Computed values

| Crystal | Space group | Case | experimental value | Functional | Remark | Result |
|---|---|---|---|---|---|---|
| RbF | Fm-3m | on the lattice of CsF | unstrained RbF (Fm-3m): band gap 10.4 eV | GW (G0W0@PBE) | - | calculated bandgap 8.4 eV |
| Co₃Cu₃Bi₂ | Amm2 | - | - | PET-OMat-S (machine-learned potential) | - | E_form 0.3 eV per atom |
| PbMoF6 | P312 | +3% uniaxial strain along [0001] | - | DFT (r2SCAN) | - | average volume per atom 17 Å^3/atom |
| CS₂ | P4₂/mnm | external pressure of 2 GPa | - | HSE06+D3 | - | average volume per atom 23 Å^3/atom |
| CaNb₂Se₆ | C2/m | - | - | MACE-MPA-0 (machine-learned potential) | without LO-TO splitting | ω_max(Γ) 257 cm-1 |
| LiAgMoO₄ | I4̄ | - | - | PBEsol+U | - | calculated E_g (direct) 2.987 eV |
| TcCuF6 | R-3 | -1.5% biaxial strain in the (0001) plane | - | OFR2 | doubtful: the average over energy may be far from the value at the Fermi level itself, and can even change the other way | density of states within about 0.2 eV of the Fermi energy 1.458 states/eV per atom |
| Ba₂Tl₂O₅ | Ima2 | - | Ba2Tl2O5 (Pnma): volume 18.17 Å³/atom (diffraction) | DFT (PBEsol) | - | average volume per atom 18 Å^3/atom |